ScAlGe(100) in #63, 7.9 Å film / r²SCAN / near-Fermi-level density of states (DOS, window half-width ≈ 0.2 eV) 0.419 states/eV per atom
strontium selenite(001) in #11, 12.5 Å film / WC / EA 1.54 eV
filled skutterudite BaOs4Sb12, neutral Xe at an interstitial site (Xe_i), 34-atom cell / BEEF-vdW (remark: doubtful: the cell, or its vacuum, may be too small for this result) / near-Fermi-level density of states (DOS, window half-width ≈ 0.4 eV) 0.348 states/eV per atom
nickel dioxide in #186, 2D slab, 2 layers / optPBE-vdW / harmonic mean of the directional hole effective masses 3.147 m₀
V3W6Cr2, (110)-oriented film, about 8 Å thick (on the ordered crystal's own axes), with Fe for the outermost Cr / r²SCAN / near-Fermi-level density of states (DOS, window half-width ≈ 0.2 eV) 0.733 states/eV per atom / spin polarization near the Fermi level 5.91 % / highest spin magnetic moment among all atomic sites 2.960 μB
Mg6Rh2Pd in #164, Ag substitutional on Mg (AgMg) (next to 3 Mg, 1 Pd and 3 Rh), 1 in 24 / optB88-vdW / near-Fermi-level density of states (DOS, window half-width ≈ 0.4 eV) 0.328 states/eV per atom
Li2HCl in R-3m / GGA-PBEsol / mean atomic volume 12.8 Å^3/atom
Ba2CuP2O8, (001) film, about 13 Å thick / r²SCAN (remark: not the ground state) / highest spin magnetic moment among all atomic sites 0.666 μB
Sr4Ca3(110) in #139, 9.7 Å film / r²SCAN / electron work function 2.65 eV
Ti4InGeC2(11-20) in #187, 4.6 Å film / r2SCAN+SOC / near-Fermi-level density of states (DOS, window half-width ≈ 0.2 eV) 0.575 states/eV per atom
ordered In0.5Ga0.5O(11-20) in #166, 7.5 Å film / HSE / calculated bandgap 0.00 eV
BaIn2Te4(101) in #125, 8.1 Å film / r2SCAN+D4 / surface energy σ 0.50 J/m²
Ti3Mo2(0001) in #166, 9.1 Å film / r²SCAN / near-Fermi-level density of states (DOS, window half-width ≈ 0.2 eV) 1.271 states/eV per atom
dicopper tin trisulfide(010) in #43, 5.7 Å film / GGA-PBEsol / E_vac − E_VBM 4.88 eV [experiment: Cu2SnS3 (Cc): ionisation energy = 5.18 eV (powder, photoemission yield spectroscopy)]
LaAu2Ag2 in #139 / DFT-LDA (remark: doubtful: it includes the strain energy of another functional's geometry) / ΔEf -0.39 eV atom⁻¹
V3Te2 in #139, Se substitutional on Te (Se_Te), 1 in 10 / r2SCAN+D3(BJ) / lattice parameter a 3.255 Å / c 17.65 Å / average distance from the impurity site to the 5 nearest atoms 2.568 Å / per-atom volume change ΔV/V0 -1.167 %